{"compound": "Na2CoRuO4", "space_group": "C2/m, No. 12", "system": "(010) face, 7.6-Å-thick slab", "method": "r²SCAN", "electron work function [eV]": 3.32}
{"compound": "Ge3C", "system": "(11-20)-oriented slab, ca. 7 Å thick", "method": "PW91", "IP [eV]": 4.13}
{"compound": "SrPd2P2", "space_group": "I4/mmm, No. 139", "system": "(100) face, 4.2-Å-thick slab", "method": "PBEsol", "electron work function [eV]": 3.59}
{"compound": "RuCuAl12", "space_group": "Amm2, No. 38", "system": "cadmium substitutional on aluminum (next to 9 Al and 2 Ru), on 1 of 48 sublattice sites", "method": "SevenNet-0 (machine-learned potential)", "ΔE_sub [eV]": 0.46}
{"compound": "α-cadmium sulphate", "space_group": "Pmn21, No. 31", "system": "(100) face, 6.5-Å-thick slab", "method": "r²SCANh+D4", "theoretical E_g [eV]": 4.66}
{"compound": "WV6N7", "space_group": "R-3, No. 148", "system": "neutral nitrogen vacancy (next to 6 V), 28-atom host supercell, chemical potentials taken from the elemental phases", "method": "PBEsol", "defect formation enthalpy ΔH_f [eV]": 1.31}
{"compound": "SnPbSi2Ge4", "space_group": "I-4, No. 82", "method": "PBEsol", "mixing enthalpy with respect to I-42m SnSi3Ge4 and I-42m SnPb3Ge4 [meV atom⁻¹]": 6.677}
{"compound": "Bi7Sb", "space_group": "R-3m", "system": "far pair", "method": "r²SCAN", "shortest Sb–Sb distance [Å]": 5.438}
{"compound": "HfSe2", "space_group": "P-3m1", "system": "N substituting for Se, under -0.5% of biaxial strain in the (0001) plane, 12.5% N", "experiment": "undoped HfSe2 (P-3m1): band gap = 1.0 eV (295 K, scanning tunnelling spectroscopy)", "method": "PBE+D3(BJ)", "theoretical maximum gap around the Fermi energy [eV]": 0.646, "theoretical energy gap between occupied and unoccupied states [eV]": 0.000}
{"compound": "InGa2SbAs2", "space_group": "P3m1, No. 156", "method": "PBE", "average DOS within approximately ±0.4 eV of the Fermi level [states/eV per atom]": 0.041}
{"compound": "BiSb3Se2Te4", "space_group": "Cm, No. 8", "system": "lead substitutional on antimony (site 3 of 3), on 1 of 9 sublattice sites", "method": "PBEsol0", "remark": "doubtful", "total spin magnetic moment of the cell [μB]": 0.499, "maximum site-projected spin moment [μB]": 0.055}
{"compound": "stolzite (PWO)", "system": "(001) face, 12.3-Å-thick slab", "experiment": "bulk PbWO4 (scheelite, I41/a): band gap = 3.9 eV", "method": "HSE06@PBE", "theoretical lowest direct band-gap energy E_dir [eV]": 4.741}
{"compound": "ordered Ca2Si0.5Ge0.5", "space_group": "P4/mmm, No. 123", "system": "(101) face, 16.4-Å-thick slab", "method": "SevenNet-0+D3(BJ) (machine-learned potential)", "surface formation energy [J m⁻²]": 0.60}
{"compound": "WMoN2", "space_group": "P3m1", "system": "(11-20) surface, 4.3 Å film", "method": "LDA", "average distance from each atom to its closest neighbor [Å]": 1.937, "film thickness measured between the outermost atomic centers [Å]": 3.136, "shortest interatomic distance [Å]": 1.899}
{"compound": "ordered MgCl1.5Br0.5", "space_group": "P3m1, No. 156", "system": "neutral chlorine vacancy (site 2 of 3), calculated in a cell of 24 atoms", "method": "PBE+D3", "theoretical maximum gap around the Fermi energy [eV]": 2.470, "theoretical energy gap between occupied and unoccupied states [eV]": 0.000}
{"compound": "CaCuP", "space_group": "P63/mmc, No. 194", "method": "WC", "remark": "doubtful: the average over energy may be far from the value at the Fermi level itself, and can even change the other way", "average DOS within approximately ±0.4 eV of the Fermi level [states/eV per atom]": 0.194}